Simulation summary

When the (001) surface of TiO2(B) (space group C2/m) (12.5 Å film) is calculated with DFT (PBEsol), the electron affinity is 4.4 eV. When TiO2 (phase not stated) is measured, the electron affinity is 3.9 eV.
We ran r2SCAN meta-GGA on a 2D slab of orthorhombic WTe2 (2 layers) and found that its work function is 4.5 eV. Experimentally, WTe2 (Pmn21) has a work function of 4.9 eV ((001) face, laser ARPES).
When the (100) surface of MgZn3O4 (space group Imm2) (5.2 Å film) is calculated with DFT (PBEsol), the electron affinity is 4.1 eV.
When a 2D slab of NbMoSe4 (space group Pmma) (1 layer) is calculated with PBE+D3(BJ), the formation energy is -0.6 eV/atom.
When the neutral S vacancy (V_S) (site 4 of 10) in Hf2ZrNb2S10 (space group P1) (30-atom cell) is calculated with PBE+D3(BJ), the density of states within about 0.4 eV of the Fermi level is 0.265 states/eV per atom.
When Al2CS (space group P3m1) is calculated with DFT (PBEsol), the lattice constant a is 3.435 Å, the lattice constant c is 6.026 Å, the density is 2.644 g/cm³, the mean distance to the nearest neighbour is 2.036 Å and the shortest distance between two atoms is 1.909 Å.
When ordered Sn0.5Ge0.25Si0.25O2 (space group P-1) is calculated with MACE-MPA-0+D3(BJ) (machine-learned potential), the shear modulus (Hill average) is 118.8 GPa, the Young's modulus (Hill average) is 300.2 GPa, the highest zone-centre vibration of the computed cell is 795.8 cm⁻¹ and the energy of mixing from Ge3SiO8 and Sn3SiO8 in the C2/m structure is 14.66 meV/atom.
We ran DFT (PBE) on neutral H in an interstitial position (H_i) in ordered Hf0.75Zr0.25O2 (space group P1) (36-atom cell) and found that its calculated widest gap near the Fermi level is 3.957 eV and its calculated gap between filled and empty levels is 0.000 eV.
We ran DFT (PBEsol) on ordered Hf0.5Zr0.5SiO4 (space group I-4) and found that its formation energy is -3.2 eV/atom.
When a (100) slab of YSc2InN4 (space group I4/mmm) (7.0 Å film) is calculated with r2SCAN meta-GGA, the calculated band gap is 1.4 eV.
We ran DFT (PBE) on a (100) slab of CaMn5S6 (space group C2/m) (5.5 Å film) (remark: not the ground state) and found that its mean distance to the nearest neighbour is 2.353 Å, its distance between the film's outermost nuclei is 4.022 Å and its shortest distance between two atoms is 2.282 Å.
When the neutral Ga vacancy (V_Ga) (site 6 of 6) in Ga6P5As (space group Cm) (36-atom cell, from the pure elements) is calculated with PBE+D3(BJ) (remark: doubtful: it includes the strain energy of another functional's geometry), the formation energy is 3.0 eV.